Mg₃₀MnVO₃₂ [P4/mmm]
functional: r2SCAN+U
first-order pressure coefficient of the electronic gap: 42.6 meV/GPa
calculated hydrostatic deformation potential of the gap (dE_g/dlnV): -7.12 eV
volume scaling exponent of the magnetic moment: 0.02
bulk modulus under hydrostatic loading: 167 GPa

SrBON [P2₁/c]
functional: r2SCAN meta-GGA
first-order pressure coefficient of the electronic gap: 65.9 meV/GPa
calculated hydrostatic deformation potential of the gap (dE_g/dlnV): -5.09 eV
calculated hydrostatic deformation potential of the lowest direct gap (dE/d ln V): -5.09 eV
bulk modulus under hydrostatic loading: 77.4 GPa

Sr₂YFe₂AlO₇ [Ima2]
functional: r2SCAN+U
first-order pressure coefficient of the electronic gap: -8.0 meV/GPa
calculated hydrostatic deformation potential of the gap (dE_g/dlnV): 0.82 eV
calculated hydrostatic deformation potential of the lowest direct gap (dE/d ln V): 0.02 eV
volume scaling exponent of the magnetic moment: 0.10
bulk modulus under hydrostatic loading: 103 GPa

BaLaCuTe2Se [Cmcm]
functional: r2SCAN+rVV10
first-order pressure coefficient of the electronic gap: -56.0 meV/GPa
calculated hydrostatic deformation potential of the gap (dE_g/dlnV): 2.46 eV
calculated hydrostatic deformation potential of the lowest direct gap (dE/d ln V): 0.77 eV
bulk modulus under hydrostatic loading: 44.0 GPa

elpasolite-type (NH₄)₂NaCrF₆
functional: r2SCAN+U
first-order pressure coefficient of the electronic gap: 19.6 meV/GPa
calculated hydrostatic deformation potential of the gap (dE_g/dlnV): -0.87 eV
calculated hydrostatic deformation potential of the lowest direct gap (dE/d ln V): -0.87 eV
volume scaling exponent of the magnetic moment: 0.02
bulk modulus under hydrostatic loading: 44.7 GPa

CsHgCl₃ [P3₂]
functional: r2SCAN+rVV10
first-order pressure coefficient of the electronic gap: -579 meV/GPa
calculated hydrostatic deformation potential of the gap (dE_g/dlnV): 10.2 eV
calculated hydrostatic deformation potential of the lowest direct gap (dE/d ln V): 8.41 eV
bulk modulus under hydrostatic loading: 17.6 GPa

Y₃SbO₃ [C2/m]
functional: r2SCAN meta-GGA
first-order pressure coefficient of the electronic gap: 13.9 meV/GPa
calculated hydrostatic deformation potential of the gap (dE_g/dlnV): -1.47 eV
calculated hydrostatic deformation potential of the lowest direct gap (dE/d ln V): -1.62 eV
bulk modulus under hydrostatic loading: 106 GPa

half-Heusler LiMgBi [F-43m]
functional: r2SCAN+rVV10
first-order pressure coefficient of the electronic gap: 127 meV/GPa
calculated hydrostatic deformation potential of the gap (dE_g/dlnV): -4.54 eV
calculated hydrostatic deformation potential of the lowest direct gap (dE/d ln V): -4.54 eV
bulk modulus under hydrostatic loading: 35.7 GPa

ScInIrO₆ [P3̄1c]
functional: r2SCAN meta-GGA
first-order pressure coefficient of the electronic gap: -3.3 meV/GPa
calculated hydrostatic deformation potential of the gap (dE_g/dlnV): 0.54 eV
calculated hydrostatic deformation potential of the lowest direct gap (dE/d ln V): 0.65 eV
volume scaling exponent of the magnetic moment: 0.23
bulk modulus under hydrostatic loading: 161 GPa

BaCrAsO₆ [P312]
functional: r2SCAN+U
first-order pressure coefficient of the electronic gap: 8.5 meV/GPa
calculated hydrostatic deformation potential of the gap (dE_g/dlnV): -0.85 eV
calculated hydrostatic deformation potential of the lowest direct gap (dE/d ln V): -1.00 eV
volume scaling exponent of the magnetic moment: 0.56
bulk modulus under hydrostatic loading: 100 GPa

PbTaF₇ [P2₁/m]
functional: r2SCAN meta-GGA
first-order pressure coefficient of the electronic gap: -57.8 meV/GPa
calculated hydrostatic deformation potential of the gap (dE_g/dlnV): 3.16 eV
calculated hydrostatic deformation potential of the lowest direct gap (dE/d ln V): 3.19 eV
bulk modulus under hydrostatic loading: 54.7 GPa

ordered Mg₀.₅Zn₀.₅Se [Pmn2₁]
functional: r2SCAN+rVV10
first-order pressure coefficient of the electronic gap: 74.4 meV/GPa
calculated hydrostatic deformation potential of the gap (dE_g/dlnV): -4.35 eV
calculated hydrostatic deformation potential of the lowest direct gap (dE/d ln V): -4.35 eV
bulk modulus under hydrostatic loading: 58.5 GPa

ZnScAlS₄ [Imma]
functional: r2SCAN meta-GGA
first-order pressure coefficient of the electronic gap: -22.7 meV/GPa
calculated hydrostatic deformation potential of the gap (dE_g/dlnV): 1.96 eV
calculated hydrostatic deformation potential of the lowest direct gap (dE/d ln V): 1.96 eV
bulk modulus under hydrostatic loading: 86.5 GPa

ThSe₂Cl₂ [C2/m]
functional: r2SCAN+rVV10
first-order pressure coefficient of the electronic gap: -208 meV/GPa
calculated hydrostatic deformation potential of the gap (dE_g/dlnV): 3.85 eV
calculated hydrostatic deformation potential of the lowest direct gap (dE/d ln V): 3.49 eV
bulk modulus under hydrostatic loading: 18.5 GPa

CaO₂ (calcium dioxide) [Immm]
functional: r2SCAN meta-GGA
first-order pressure coefficient of the electronic gap: 11.3 meV/GPa
calculated hydrostatic deformation potential of the gap (dE_g/dlnV): -1.13 eV
calculated hydrostatic deformation potential of the lowest direct gap (dE/d ln V): -1.30 eV
bulk modulus under hydrostatic loading: 101 GPa

InSnMoO₆ [P4₂nm]
functional: r2SCAN+U
first-order pressure coefficient of the electronic gap: 2.2 meV/GPa
calculated hydrostatic deformation potential of the gap (dE_g/dlnV): -0.46 eV
calculated hydrostatic deformation potential of the lowest direct gap (dE/d ln V): -0.42 eV
volume scaling exponent of the magnetic moment: 0.53
bulk modulus under hydrostatic loading: 210 GPa

TiV₇O₁₂ [P1]
functional: r2SCAN+U
first-order pressure coefficient of the electronic gap: -4.6 meV/GPa
calculated hydrostatic deformation potential of the gap (dE_g/dlnV): 1.01 eV
volume scaling exponent of the magnetic moment: 0.29
bulk modulus under hydrostatic loading: 217 GPa

MgGa₂S₄ (magnesium gallium sulfide) [I4̄]
functional: r2SCAN meta-GGA
first-order pressure coefficient of the electronic gap: 88.3 meV/GPa
calculated hydrostatic deformation potential of the gap (dE_g/dlnV): -3.88 eV
calculated hydrostatic deformation potential of the lowest direct gap (dE/d ln V): -3.88 eV
bulk modulus under hydrostatic loading: 43.9 GPa

C₁₄H₁₁NO₃ [P2₁]
functional: r2SCAN+rVV10
first-order pressure coefficient of the electronic gap: -189 meV/GPa
calculated hydrostatic deformation potential of the gap (dE_g/dlnV): 1.71 eV
calculated hydrostatic deformation potential of the lowest direct gap (dE/d ln V): 1.71 eV
bulk modulus under hydrostatic loading: 9.1 GPa

C₅H₉N₂O₈Yb [C222₁]
functional: r2SCAN+rVV10
first-order pressure coefficient of the electronic gap: 29.7 meV/GPa
calculated hydrostatic deformation potential of the gap (dE_g/dlnV): -1.33 eV
calculated hydrostatic deformation potential of the lowest direct gap (dE/d ln V): -1.26 eV
bulk modulus under hydrostatic loading: 44.9 GPa

C₁₀H₂₂O₂Sn [P1̄]
functional: r2SCAN+rVV10
first-order pressure coefficient of the electronic gap: 144 meV/GPa
calculated hydrostatic deformation potential of the gap (dE_g/dlnV): -1.30 eV
calculated hydrostatic deformation potential of the lowest direct gap (dE/d ln V): -1.23 eV
bulk modulus under hydrostatic loading: 9.1 GPa

MgAl2O4 [Cmcm]
functional: r2SCAN meta-GGA
first-order pressure coefficient of the electronic gap: 53.5 meV/GPa
calculated hydrostatic deformation potential of the gap (dE_g/dlnV): -11.7 eV
calculated hydrostatic deformation potential of the lowest direct gap (dE/d ln V): -11.7 eV
bulk modulus under hydrostatic loading: 218 GPa
experiment: bulk modulus = 204 GPa (powder, X-ray diffraction in a helium-loaded diamond anvil cell)

SnF₄ (tin tetrafluoride) [Cmmm]
functional: r2SCAN+rVV10
first-order pressure coefficient of the electronic gap: -48.8 meV/GPa
calculated hydrostatic deformation potential of the gap (dE_g/dlnV): 1.34 eV
calculated hydrostatic deformation potential of the lowest direct gap (dE/d ln V): 2.15 eV
bulk modulus under hydrostatic loading: 27.6 GPa

Sr₂V₃O₈(OH) [P2₁/m]
functional: r2SCAN+U
first-order pressure coefficient of the electronic gap: -3.5 meV/GPa
calculated hydrostatic deformation potential of the gap (dE_g/dlnV): 0.31 eV
calculated hydrostatic deformation potential of the lowest direct gap (dE/d ln V): 0.31 eV
volume scaling exponent of the magnetic moment: 0.18
bulk modulus under hydrostatic loading: 89.0 GPa